{"compound": "HfWO₅", "space_group": "No. 26", "method": "WC", "theoretical band gap [eV]": 0.64}
{"compound": "SbAlSe₂Te", "space_group": "No. 160", "method": "HSE03", "theoretical band gap [eV]": 0.40}
{"compound": "WO2", "system": "sheet", "method": "PBE0@PBE", "theoretical band gap [eV]": 2.86}
{"compound": "Sr₂HfSnO₆", "space_group": "No. 12", "system": "under 4.5 GPa", "method": "HSE06@PBE", "theoretical band gap [eV]": 5.87}
{"compound": "ordered Cd₀.₇₅Zn₀.₂₅S", "space_group": "No. 215", "method": "B3LYP", "theoretical band gap [eV]": 2.53}
{"compound": "AuAg₂Sn", "space_group": "No. 38", "method": "PW91", "theoretical band gap [eV]": 0.00}
{"compound": "alpha-iron(II) sulfate", "system": "uniaxially strained by -1.2% along [100]", "method": "PBE", "remark": "doubtful: the gap is so narrow that the bands may be crossed or inverted", "theoretical band gap [eV]": 0.07}
{"compound": "MoReC₂Se₂", "space_group": "No. 10", "method": "LDA", "theoretical band gap [eV]": 0.00}
{"compound": "ordered AlP₀.₅As₀.₅", "space_group": "No. 160", "system": "under 1.5 GPa", "method": "HSE06", "theoretical band gap [eV]": 2.07}
{"compound": "ordered Mg₀.₂₅Zn₀.₇₅O", "space_group": "No. 156", "system": "+2.4% isotropic strain within the (0001) plane", "experiment": "Mg0.25Zn0.75O (alloy, wurtzite, P63mc): band gap = 3.8 eV (film, 300 K, optical absorption)", "method": "GW (G₀W₀@PBEsol)", "theoretical band gap [eV]": 2.34}
{"compound": "ordered Ba₀.₅Sr₀.₅HfO₃", "space_group": "No. 25", "method": "PBEsol", "theoretical band gap [eV]": 3.70}
{"compound": "GeSiO4", "space_group": "I-4m2", "method": "HSE06@PBE", "theoretical band gap [eV]": 5.33}
{"compound": "Au₃AgSn₄", "space_group": "No. 10", "system": "in the Au₃CuSn₄ lattice", "method": "PBE", "theoretical band gap [eV]": 0.00}
{"compound": "cesium hexabromoselenate", "space_group": "No. 225", "system": "biaxially strained by +1% in the (001) plane, cell otherwise fixed", "method": "HSE06@PBE", "theoretical band gap [eV]": 2.62}
{"compound": "GeSb₂Se₂Te₂", "space_group": "No. 119", "system": "under 4 GPa", "method": "PBE", "theoretical band gap [eV]": 0.00}
{"compound": "hcp Pd", "space_group": "P63/mmc", "system": "at 4.5 GPa", "experiment": "Pd (phase not stated) at ambient pressure: band gap = 0 eV (a metal, no gap)", "method": "LDA", "theoretical band gap [eV]": 0.00}
{"compound": "ordered Ga₀.₇₅Al₀.₂₅As", "space_group": "No. 156", "experiment": "Ga0.75Al0.25As (alloy, F-43m): band gap = 1.81 eV (film, 300 K, direct, reflectivity)", "method": "PBEsol", "theoretical band gap [eV]": 0.64}
{"compound": "PbAl₂ZrO₆", "space_group": "No. 123", "system": "under 16 GPa", "method": "HSE06", "theoretical band gap [eV]": 2.85}
{"compound": "MgCdZnSe₃", "space_group": "No. 156", "method": "HSE06@PBE", "theoretical band gap [eV]": 1.87}
{"compound": "ZnPtAs₂", "space_group": "No. 160", "method": "PBE", "theoretical band gap [eV]": 0.00}
{"compound": "boron nitride", "space_group": "No. 194", "system": "+3.6% isotropic strain within the (0001) plane", "experiment": "unstrained BN (hexagonal, P63/mmc): band gap = 5.97 eV (bulk)", "method": "HSE03", "theoretical band gap [eV]": 4.35}
{"compound": "ordered Sc₀.₅In₀.₅N", "space_group": "No. 187", "method": "GLLB-SC", "theoretical band gap [eV]": 1.03}
{"compound": "ordered Ge₀.₁₂₅Si₀.₈₇₅", "space_group": "No. 146", "system": "-4.5% isotropic strain within the (0001) plane", "method": "LDA", "theoretical band gap [eV]": 0.00}
{"compound": "Ge₂SnN₄", "space_group": "No. 9", "method": "HSE06+D3(BJ)-ATM", "theoretical band gap [eV]": 2.23}